DFT results

rhombohedral AsSbSe2Te (R3m, no. 160), 2D slab, 3 layers
functional: PBE+D3
remark: doubtful
ionization energy: 5.23 eV

monoclinic Ba2SrTi3O9 (barium strontium titanium oxide) (Pm, no. 6)
functional: HSE06
calculated widest gap near the Fermi level: 3.566 eV
calculated gap between filled and empty levels: 3.566 eV

monoclinic Ta2TiC3 (tantalum titanium carbide) (C2/m, no. 12), (100) surface, 19.8 Å film
functional: PET-OMat-S (machine-learned potential)
surface energy: 1.41 J/m²

orthorhombic MgZn2SeTe2 (Imm2, no. 44), (100) surface, 6.4 Å film
functional: PBEsol
mean distance to the nearest neighbour: 2.530 Å
distance between the film's outermost nuclei: 4.811 Å
shortest distance between two atoms: 2.412 Å

monoclinic CsGeBr2Cl (Cm, no. 8), (010) surface, 16.0 Å film
functional: r²SCAN
calculated smallest direct gap: 2.639 eV

trigonal ordered Si0.125Ge0.875 (P3m1, no. 156), In substituting for Si (InSi), 1 in 4
functional: AM05
remark: doubtful: it includes the strain energy of another functional's geometry
substitution energy: 0.60 eV

NiSi, (001) film, about 11 Å thick, with Ge for the outermost Si
functional: PBE
density of states within about 0.2 eV of the Fermi level: 0.396 states/eV per atom

Sb2AsS2 (C2/m), neutral Sb-on-As antisite, 30-atom cell, from the pure elements
functional: MACE-MPA-0 (machine-learned potential)
formation energy: 0.10 eV

trigonal WVN2 (tungsten vanadium nitride) (P-3m1, no. 164), (10-10) surface, 4.9 Å film
functional: PBE
density of states within about 0.2 eV of the Fermi level: 0.622 states/eV per atom

L10 PtFe (P4/mmm)
functional: MEAM (force field)
volume: 13.3 Å³ per atom
observed: volume = 13.70 Å³/atom (diffraction)

Ba2TiO4 (I4/mmm), (001) surface, 20.2 Å film
functional: PBE
surface energy: 0.34 J/m²

tetragonal platinous sulfide, P substituting for S (PS), under -1% of biaxial strain in the (001) plane, 1 in 16
functional: PBEsol
substitution energy: 0.52 eV

rhombohedral MgPbSeTe (R3m, no. 160)
functional: HSE06@PBE
calculated smallest direct gap: 1.418 eV

triclinic Re3Se4Cl (P-1, no. 2), 2D slab, 1 layer
functional: HSE06@PBE
electron affinity: 4.88 eV

orthorhombic ordered Hf0.5Ti0.5N (Pmmn, no. 59), (010) surface, 4.4 Å film
functional: PBEsol
work function: 2.90 eV

trigonal WHfS2Te2 (P3m1, no. 156), Bi substituting for Te (BiTe) (next to 3 W), 1 in 8
functional: r²SCAN
remark: doubtful: it includes the strain energy of another functional's geometry
substitution energy: 1.19 eV